Calculated properties

In2GaP3 (P-4m2), point defect Va_Ga×, 24-atom host supercell by DD-RSH-CAM (remark: doubtful) => M_tot per cell 0.250 μB, maximum local spin moment 0.113 μB
Nb2GaC MAX phase, point defect S_C, 1 out of 8 by DFT-r2SCAN => length of lattice vector a 3.189 Å, unit-cell edge length c 13.45 Å, mean dopant-site bond length (CN = 6) 2.327 Å, relative change in volume per atom 2.429 %
HfMoN (P4/nmm), Zr substituting for Hf, 12.5% Zr by vdW-DF-cx => near-Fermi-level density of states (DOS, window half-width ≈ 0.4 eV) 0.413 states/eV per atom
DyAlO3 (Pnma) by DFT-PBEsol => maximum local spin moment 4.837 μB [observed: ordered moment 9.2 μB (orthorhombic perovskite, for Dy)]
P4N6O (Pnnm), (010) surface, 3.4 Å film by AM05 => EA 4.84 eV
Cs2IBr3F2 (I4mm) by HISS (remark: doubtful: it includes the strain energy of another functional's geometry) => ΔE_mix vs. P4/mmm CsI2F and P4/mmm CsBr2F -25.35 meV atom⁻¹
TaMoTe4 (Pmn21) by HSE06+D3(BJ) => calculated bandgap 0.00 eV
LaFe3B4O12 (R32), S substituting for O (site 3 of 3), 8.33% S by optB88-vdW (remark: not the ground state) => calculated energy gap between occupied and unoccupied states 0.109 eV
VNiGe (P21/m) by DFT-PBEsol => ΔE_f -0.35 eV per atom
Mg4RhNi (I422), (100) facet, 6.2 Å thick by DFT-r2SCAN (remark: doubtful) => near-Fermi-level density of states (DOS, window half-width ≈ 0.2 eV) 0.487 states/eV per atom
La2GaAl5 (Amm2), (010) surface, 13.2 Å film by DFT-r2SCAN (remark: doubtful) => near-Fermi-level density of states (DOS, window half-width ≈ 0.2 eV) 0.465 states/eV per atom
LiCa2NSe (P4/mmm), point defect Ge_N, 1 out of 8 by CAM-B3LYP => calculated maximum gap around the Fermi energy 1.274 eV, calculated energy gap between occupied and unoccupied states 0.000 eV, M_tot per cell 1 μB, maximum local spin moment 0.288 μB
TaPd2 (Immm), point defect Ti_Pd, 1 out of 18 by DFT-r2SCAN => near-Fermi-level density of states (DOS, window half-width ≈ 0.4 eV) 0.639 states/eV per atom
MgZnRhO4 (Imma), B substituting for Zn, 1 in 4 by DFT-PBEsol (remark: doubtful) => substitution energy -1.52 eV
alpha-PbO2-type SnO2, point defect Mo_Sn, 1 out of 8 by revPBE0 (remark: doubtful) => calculated maximum gap around the Fermi energy 2.044 eV [observed: SnO2 (Pbcn): band gap 3.74 eV (film, optical transmission)]
Hf5Fe2Au (I4/mcm), neutral Fe vacancy, 32-atom cell, from the pure elements by mBEEF (remark: doubtful: it includes the strain energy of another functional's geometry) => E_form 1.48 eV